DFT results

With DFT-r2SCAN, we obtain for CeHf7O16 [P-42m, #111] an atomic volume of 14.5 A^3/atom.
Calculations on Al4SiS8 [I-4m2, #119] with DFT-r2SCAN yield an atomic volume of 23.3 A^3/atom.
With r²SCAN+U, we obtain for CsCuO [I41/acd, #142] an atomic volume of 24.3 A^3/atom. In the lab, CsCuO (Ama2) shows a volume of 25.60 Å³/atom (diffraction).
Calculations on MgZrNi4 [F-43m] with DFT-r2SCAN yield an atomic volume of 13.1 A^3/atom.
Calculations on Pd4ZnAl3 [R3] with DFT-r2SCAN yield an atomic volume of 14.4 A^3/atom.
Calculations on ZnIr2Se4 [Fd-3m, #227] with r²SCAN+rVV10 yield an atomic volume of 20.4 A^3/atom.
Calculations on Sn4Sb3 [R-3m, #166] with DFT-r2SCAN yield an atomic volume of 29.7 A^3/atom.
With r²SCAN+rVV10, we obtain for VReS4 [Pmma, #51] an atomic volume of 17.3 A^3/atom.